Calculated properties

Calculations on Bi3Te2Se2 (space group C2/m) with r2SCAN+rVV10 yield a heat of formation of -0.27 eV atom⁻¹.
Calculations on BaSrGdBiO6 (space group P-1) with r2SCAN yield a heat of formation of -2.62 eV atom⁻¹.
Calculations on LiY3Te4 (space group I4/mmm) with PBEsol yield a B0 of 58 GPa.
Calculations on YZr2Ru3 (space group P-3m1) with r2SCAN yield a B0 of 166 GPa.
Calculations on VRh2 (space group Pnma) with r2SCAN yield a heat of formation of -0.42 eV atom⁻¹.
With r2SCAN, we obtain for TlYSe4 (space group P4/nbm) a B0 of 43 GPa.
With r2SCAN, we obtain for WGeAs (space group C2/m) a fully quasi-harmonic mean linear thermal expansivity at T = 300 K computed with r2SCAN of 6.7 10⁻⁶/K and a percentage of the positive CTE contribution offset by negative-Grüneisen modes at 300 K (r2SCAN) of 0.00 %.
With r2SCAN, we obtain for Mn3Si (space group I-4) a net magnetic moment μ of 0.00 μB per atom.
Calculations on W2N3 (space group P63/mmc) with r2SCAN yield a width of the hyperbolic energy window of 0.00 eV, a C*ab of 7, a L* of 65, an a* value of 2, a b* color value (+ yellow, − blue) of -7 and a smallest principal plasma frequency ħω_p of 2.10 eV.
With r2SCAN, we obtain for antiperovskite Sr3GeO (space group Pnma) a ρ of 4.53 g/cc, a decomposition energy (negative if stable) of -17 meV atom⁻¹ and a cohesive energy (E_coh) of 4.02 eV atom⁻¹.
With Meep, on r2SCAN with the gap of HSE06, we obtain for K2Mn3S4 (space group P2/c) a wire-grid PER at 248 nm of 18.9 dB and a 248 nm transmittance as a wire-grid polarizer of 55 %.
With r2SCAN, we obtain for BeInAlTe4 (space group I-4) a B0 of 34 GPa.
With r2SCAN, we obtain for ZrCu4Ag (space group F-43m) a ρ of 9.03 g/cc, a decomposition energy (negative if stable) of -23 meV atom⁻¹, a cohesive energy (E_coh) of 4.18 eV atom⁻¹ and a D(EF) of 0.61 per eV per atom.
With r2SCAN+rVV10, we obtain for the (5 1 0) facet of SrPd2Sn4 (space group Cmcm) a work function Φ of 4.00 eV.
Calculations on the (100) surface of YMoC2 (space group Pnma) with r2SCAN yield a work function Φ of 4.09 eV.
With phonons at Γ and the response to a field (r2SCAN), we obtain for Ga4SnSb2Te (space group I-42m) a zero-frequency dielectric constant ε(0) given to AMSET of 18.1 and an effective polar-optical-phonon (POP) energy of 22 meV.
With r2SCAN+rVV10, we obtain for LiBS3 (space group P21/c) a heat of formation of -0.69 eV atom⁻¹.
Calculations on Ga4GeSb2Se (space group I-42m) with r2SCAN yield a B0 of 55 GPa.
With r2SCAN, we obtain for YPb3 (space group Pm-3m) an average volume per atom of 28.7 A^3/atom. Experiment gives it a volume of 28.05 Å³/atom (diffraction).
With r2SCAN, we obtain for Hf4GaN2 (space group P63/mmc) a B0 of 181 GPa.
With linear response in PBEsol, we obtain for ScPdGe (space group P-62m) an electron-phonon coupling strength of 0.55.
With r2SCAN, we obtain for the (0001) facet of YGa3 (space group P63/mmc) a surface energy of 1.17 J m⁻².
With r2SCAN, we obtain for MgNi3O6 (space group P-1) a B0 of 121 GPa.
With r2SCAN+rVV10, we obtain for Ga2Se5 (space group C2/m) a ρ of 5.10 g/cc, a decomposition energy (negative if stable) of 33 meV atom⁻¹ and a cohesive energy (E_coh) of 3.26 eV atom⁻¹.